crystal & space group & case & theory & remark & result & measured \\
\hline
manganese nickel nitride (Mn$_{3}$NiN) & P$\bar{4}$m2 & - & optB86b-vdW & - & density of electronic states g(E) within roughly 0.4 eV on either side of the Fermi level 0.963 states/eV per atom; maximum site-projected spin moment 2.444 μ_B & - \\
L12 yttrium trialuminide & - & - & DFT-PBE & - & single-crystal elastic constant C44 60.97 GPa; Poisson's ratio ν$_{H}$ in the Hill approximation 0.186; longitudinal sound velocity v$_{l}$ (polycrystalline) 6.521 km/s; transverse acoustic velocity v$_{T}$ in polycrystalline form 4.049 km/s; θ$_{D}$ from the mean sound velocity 495.2 K & - \\
NiMo$_{3}$ & Pm$\bar{3}$m & - & EAM (force field) & without LO-TO splitting & highest optical phonon frequency at Γ 199 1/cm & - \\
alpha-manganese telluride & P6$_{3}$/mmc & ferromagnetic & DFT-PBE & doubtful & E$_{form}$ -0.1 eV/atom & MnTe (P63/mmc): formation enthalpy = -26.2 kcal/mol (298 K, vaporisation measurements) \\
Al$_{3}$GaO$_{6}$ & R$\bar{3}$ & - & DFT-PBEsol & without LO-TO splitting & highest optical phonon frequency at Γ 716 1/cm & - \\
alpha-cesium lead iodide & Pm$\bar{3}$m & - & PET-OMAD-S+D3(BJ) (machine-learned potential) & - & longitudinal sound velocity v$_{l}$ (polycrystalline) 2.300 km/s; transverse acoustic velocity v$_{T}$ in polycrystalline form 1.216 km/s; θ$_{D}$ from the mean sound velocity 112.6 K & - \\
W$_{2}$S$_{3}$Se & P$\bar{3}$m1 & (0001) in-plane biaxial strain of +2.4% & r²SCAN+rVV10 & - & ΔE vs. the undeformed cell 18.76 meV atom⁻¹; mean in-plane stress σ$_{∥}$ (positive = tensile) 6.444 GPa & - \\
YScN2 & P4/mmm & - & SevenNet-0 (machine-learned potential) & - & V/N 13 A^3/atom & - \\
Mn2MoO6 & P42/mnm & - & DFT-r2SCAN & - & maximum site-projected spin moment 3.720 μ_B & - \\
β-silicon carbide & - & (001) in-plane biaxial strain of +0.5% & PW91 & - & calculated minimum direct band gap 4.536 eV & unstrained SiC (cubic, F-43m): smallest direct gap = 6.0 eV (300 K) \\
Cs2TiCl3Br3 & R3m & at 1.5 GPa & TPSS & - & calculated band gap E$_{g}$ 1.7 eV & - \\
Sc2Y2AlN5 & R3m & - & MACE-MPA-0 (machine-learned potential) & - & V/N 12 A^3/atom & - \\
Al$_{2}$NP & P$\bar{4}$m2 & (110) in-plane biaxial strain of +0.8% & DFT-PBEsol & - & calculated band gap E$_{g}$ 0.0 eV & - \\
HAlO$_{2}$ & - & free-standing 2D crystal, uniaxial ΔL/L$_{0}$ = +1.2% along the in-plane direction orthogonal to a shortest lattice vector & r²SCAN+D4 & - & EA 1.0 eV & - \\
Li8SiO6 & P63cm & +1.5% shear strain between [11-20] and [1-100] & HSE06@PBE & - & calculated band gap E$_{g}$ 6.3 eV & - \\
Pt$_{3}$Sn$_{2}$Se$_{10}$ & P$\bar{3}$m1 & lattice fixed to that of Ti$_{2}$Pt$_{3}$Se$_{10}$ & vdW-DF-C09 & - & density of electronic states g(E) within roughly 0.4 eV on either side of the Fermi level 0.195 states/eV per atom & - \\
Al$_{7}$InP$_{8}$ & R3m & - & PET-MAD-S 1.6 (machine-learned potential) & - & single-crystal elastic constant C44 39.02 GPa & - \\
Pt$_{3}$Ru$_{3}$La$_{2}$B$_{4}$ & P6/mmm & - & DFT-PBEsol & - & V/N 14 A^3/atom & - \\
CdCl2-type nickel chloride & - & - & LDA+U & - & magnetization M 0.7 μB per atom & - \\
Cu$_{2}$SeTe & P$\bar{6}$m2 & - & DFT-r2SCAN & - & E$_{form}$ 0.0 eV/atom & - \\
TeMoN$_{2}$Br$_{2}$ & P$\bar{6}$m2 & - & WC & doubtful & density of electronic states g(E) within roughly 0.2 eV on either side of the Fermi level 0.474 states/eV per atom; maximum site-projected spin moment 0.004 μ_B & - \\
C54 TiSi2 & Fddd & +2% biaxial strain in the (001) plane & DFT-PBEsol & - & V/N 14 A^3/atom & unstrained TiSi2 (Fddd): volume = 14.14 Å³/atom (diffraction) \\
Ba2LaCu2NbO8 & P4/mmm & - & MACE-MPA-0 (machine-learned potential) & - & modulus of rigidity (Hill average) 59.28 GPa; VRH Young's modulus 152.3 GPa; single-crystal elastic constant C11 269.6 GPa; single-crystal elastic constant C12 96.91 GPa; single-crystal elastic constant C13 65.58 GPa; single-crystal elastic constant C33 136.3 GPa & - \\
CuGa$_{2}$ & P4/mmm & lattice fixed to that of Al$_{2}$Cu & PET-OMat-S (machine-learned potential) & - & lowest zone-center optical phonon frequency (negative if imaginary) 25.08 1/cm & - \\